Calculated properties

Within r²SCAN+D3(BJ), Cl1 Ga1 Te1 in Pnnm is found to have a ΔEf of -0.87 eV atom⁻¹.
Au2 Cu1 Pt3(1 0 0) surface in C2/m (d_slab = 4.3 Å) was studied in PET-MAD-S 1.6 (machine-learned potential), where its surface energy per unit area equals 1.70 J m-2.
Within rigid-ion Morse (force field), Ca1 Li2 O4 Si1 in I-42m is found to have a cell volume per atom of 10.5 Å^3/atom. In experiments on it, the volume is 10.33 Å³/atom (diffraction).
The (001) surface of PdNiGe in P4/nmm (18.9 Å film) was studied in r2SCAN meta-GGA, where its density of states N(E) averaged over approximately EF ± 0.2 eV equals 0.172 states/eV per atom.
Sc3In4GaBAl3N12 in P3 was studied in BLYP (remark: doubtful: it includes the strain energy of another functional's geometry), where its ΔH_mix relative to Sc3Ga5BAl3N12 (P31m) and Sc3In5BAl3N12 (P31m) equals -4.582 meV atom⁻¹.
Within PBE+D3(BJ), Bi substituting for Sb (site 4 of 6) in Sb2STe2 in P1 (1 in 12) is found to have a substitution energy E_sub of -0.21 eV.
Within rVV10, a free-standing 2D crystal of molysite (FeCl3) in R-3 (2L) (remark: not the ground state) is found to have a magnetic moment per atom of 1.25 Bohr magnetons per atom.
Within DFT (PBE), Zn at the Ge position (Zn_Ge) in Ge1 Si1 Ti1 in F222 (1 in every 12 substituted) is found to have a density of states N(E) averaged over approximately EF ± 0.4 eV of 0.423 states/eV per atom.
Li2Ga2SiGe in P-4m2 was studied in PET-OMat-S (machine-learned potential), where its Debye temperature ΘD from the average sound velocity equals 405.1 K.
Zn2ScInAl2O8 in C2/m was studied in MACE-MPA-0+D3(BJ) (machine-learned potential), where its Hill shear modulus equals 76.31 GPa, its E_VRH equals 199.5 GPa, its highest Gamma-point phonon wavenumber of the calculated cell equals 653.6 1/cm, its ΔH_mix relative to ZnScAlO4 (Imma) and ZnInAlO4 (Imma) equals 9.276 meV atom⁻¹, its polycrystalline Poisson's ratio ν (Hill average) equals 0.307 and its vL (polycrystal) equals 7.362 km s⁻¹.
Cu3 Ni1(1 1 0) surface in Pmmm (d_slab = 6.2 Å) was studied in DFT (PBE), where its theoretical band gap Eg equals 0.00 eV. When bulk Cu0.75Ni0.25 (alloy, Fm-3m) is measured, the band gap is 0 eV (metallic, no gap).
Sc at the Hf position (Sc_Hf) (8-fold site) in Ga1 Hf5 Sn3 in P6_3/mcm (1 in every 20 substituted) was studied in DFT (PBE), where its density of states N(E) averaged over approximately EF ± 0.4 eV equals 0.573 states/eV per atom.
A neutral Bi vacancy (site 2 of 2) in kochkarite (PbBi4Te7) in P-3m1 (36-atom cell, from the pure elements) was studied in PBE+D3(BJ) (remark: doubtful), where its formation energy E_f equals 2.80 eV.
Within DFT (PBEsol), Au1 Cu1 Sn2(10-10) surface in P-3m1 (d_slab = 7.3 Å) (remark: doubtful) is found to have a density of states N(E) averaged over approximately EF ± 0.2 eV of 0.549 states/eV per atom.
Within LDA (VWN), B27-TiB is found to have a density of states N(E) averaged over approximately EF ± 0.2 eV of 0.508 states/eV per atom.
Pb at the In position (Pb_In) (site 3 of 3) in Al1 In1 N2 in P3m1 (1 in every 9 substituted) was studied in r2SCAN meta-GGA, where its substitution energy E_sub equals 2.60 eV.